According to r²SCAN, Sn(Bi) in BiPt₂Se₃ (R-3m) (1 in every 4 substituted) has a density of states within about 0.4 eV of the Fermi level of 0.412 states/eV per atom.
At the HSE level, AgCl₇Cs₂ (C2/m) shows a computed gap between filled and empty levels of 1.752 eV.
According to Stillinger-Weber (force field), ordered Cd₀.₅Zn₀.₅Se (Pmn2₁) has a volume of 25.1 Å³/atom.
At the MS1 level, Pt₃Se₈Ta (P-3m1) shows a density of states within about 0.4 eV of the Fermi level of 0.209 states/eV per atom.
At the HSE level, the (100) surface of Ca2HfO4 (Pbam) (5.7 Å film) shows a mean distance to the nearest neighbour of 2.103 Å, a distance between the film's outermost nuclei of 4.762 Å and a shortest distance between two atoms of 1.967 Å.
At the MACE-MPA-0 (machine-learned potential) level, neutral Nᵢ in ordered Sr₀.₂₅Ca₀.₇₅Zn₂ (Cm) (relative to the pure elements, supercell of 36 atoms) shows a formation energy of -0.17 eV.
At the BEEF-vdW level, Al(Si) (site 5 of 5) in Ge₃Si₅Sn₄ (P3m1) (1 in every 15 substituted) shows a computed gap between filled and empty levels of 0.000 eV.
According to HSE, the (100) surface of In2GaTe2Se (Imm2) (6.3 Å film) has a computed band gap of 0.00 eV.
According to LDA, the Al₂Ga₃Y (10-10) surface (P-3m1) (15.7 Å thick layer) has a work function of 4.34 eV.
At the GGA-PBEsol level, the CrFe₃Ir₄ (100) surface (I4/mmm) (3.7 Å thick layer) (remark: doubtful) shows a surface energy of 3.19 J/m2.
According to BEEF-vdW, the (110) surface of FePd8 (I4/mmm) (11.6 Å film) has a density of states within about 0.2 eV of the Fermi level of 1.065 states/eV per atom, a spin polarisation near the Fermi level of -28.90 % and a largest spin moment on one atom of 3.322 μB.
At the HSE level, the Ag₂CaGa (10-10) surface (R-3m) (6.5 Å thick layer) shows a work function of 3.33 eV.
At the HSE level, a thin (010)-oriented layer of PdZn₅ (thickness: approx. 12 Å) shows a computed band gap of 0.00 eV.
According to HSE, the AuBaBiPtSb (010) surface (P2₁/m) (7.2 Å thick layer) has a work function of 3.88 eV.
According to HSE, a neutral Cu-on-Si antisite in Ag2CuSiS4 (I-4) (32-atom cell, from the pure elements) (remark: doubtful: it includes the strain energy of another functional's geometry) has a formation energy of 3.65 eV.
According to HSE03, the Ag₃PTe₄ (100) surface (Pmn2₁) (8.6 Å thick layer) has a computed smallest direct gap of 1.739 eV.
At the HSE level, neutral v(As) (next to 2 Al and 2 In) in ordered In₀.₇₅Al₀.₂₅As (Amm2) (periodic cell with 32 atoms) shows a computed widest gap near the Fermi level of 0.514 eV, a computed gap between filled and empty levels of 0.036 eV, a net spin moment of the cell of 1 μB and a largest spin moment on one atom of 0.076 μB.
At the HSE level, the Mo₅W₂ (101) surface (I4/mmm) (9.3 Å thick layer) shows a work function of 3.75 eV.
According to r²SCAN, the Ag₇In₃ (100) surface (C2/m) (14.6 Å thick layer) has a mean distance to the nearest neighbour of 2.894 Å, a distance between the film's outermost nuclei of 13.39 Å and a shortest distance between two atoms of 2.815 Å.
According to GGA-PBEsol, the Ca₃Sr₄ (101) surface (I4/mmm) (9.1 Å thick layer) has a surface energy of 0.47 J/m2.
According to SG4, a thin (001)-oriented layer of Ca₃In₄Ni₄ (~8 Å thick, indexed on the ordered crystal's axes, outermost In replaced by Tl) has a work function of 3.94 eV.
At the LDA level, the (001) surface of CrSbS3 (Pnma) (18.8 Å film) shows an electron affinity of 4.40 eV.
At the GGA-PBEsol level, Na(Sr) in ordered Sr₀.₅Ca₀.₅Ga₂ (F-43m) (12.5% Na-doped) (remark: doubtful: the k-mesh, or the interpolation on it, may be too coarse) shows a density of states within about 0.4 eV of the Fermi level of 0.526 states/eV per atom.
At the HSE12 level, AgF₂LiPb₂Te₂ (P-4m2) shows a computed band gap of 1.80 eV.
At the r²SCAN level, neutral v(Al) in Al₄NbZr (F-43m) (periodic cell with 24 atoms) shows a mean outward shift of the defect site's first shell of neighbours of -0.168 Å and a largest shift of a host atom of 0.202 Å.
At the r²SCAN level, Cd(Al) in V-phase AlSc₂Si₂ (1 in every 6 substituted) shows a substitution energy of 0.42 eV.
According to DD-RSH-CAM, O(N) in CMnN₂ (R-3m) (1 in every 16 substituted) has a computed widest gap near the Fermi level of 3.784 eV and a computed gap between filled and empty levels of 0.000 eV. Experiment gives undoped CMnN2 (R-3m) a band gap of 3.4 eV (powder, 295 K, N K-edge X-ray emission and absorption).
At the r²SCAN level, NiTi₂ (Fmmm) shows a volume of 14.4 Å³/atom. As measured, NiTi2 (Fd-3m) has a volume of 15.11 Å³/atom (diffraction).
According to BLYP, a thin (100)-oriented layer of AuGe₂LaPd (~9 Å thick, indexed on the ordered crystal's axes, outermost Au replaced by Cd) has a work function of 3.51 eV.
At the HISS level, Mo₂NbRh (Ama2) shows a computed band gap of 0.00 eV.
According to r²SCAN, Co(Cr) in Au₆CrIn (P4/mmm) (1 in every 4 substituted) (remark: not the ground state; doubtful) has a density of states within about 0.4 eV of the Fermi level of 0.356 states/eV per atom and a spin polarisation near the Fermi level of 5.46 %.
At the r²SCAN level, Fe substituting for Ir in Nb2Ir2GaBi (Fdd2) (1 in 8) shows a substitution energy of 2.00 eV.